Computed values

DFT (PBEsol) predicts that rocksalt ScN (using the HfN cell parameters) has a bulk modulus of 196 GPa. Experiment gives ScN (Fm-3m) a bulk modulus of 221 GPa (powder, synchrotron XRD in a diamond anvil cell to 53.9 GPa).
PET-OMAD-S (machine-learned potential) gives monoclinic ZrSi₂CGe₂ [Cm] a bulk modulus of 100 GPa.
SevenNet-0 (machine-learned potential) predicts that tetragonal Cs₂PbSnF₆ [P4/mmm] has a bulk modulus of 41 GPa.
optB88-vdW predicts that epsilon-InSe has a bulk modulus of 26 GPa. As measured, InSe (3-layer polytype, R3m) has a bulk modulus of 35 GPa (ultrasonic measurement).
DFT (PBEsol) predicts that HfCo2 [Fd-3m] (remark: doubtful) has a bulk modulus of 192 GPa. As measured, it has a bulk modulus of 167 GPa.
DFT (PBEsol) gives orthorhombic Y₂AlN₃ [Immm] a bulk modulus of 180 GPa.
GFN1-xTB (tight binding) predicts that HfSi5N8 [I-4] has a bulk modulus of 189 GPa.
SevenNet-l3i5 (machine-learned potential) predicts that trigonal AlNO₄ [P3₂21] has a bulk modulus of 72 GPa.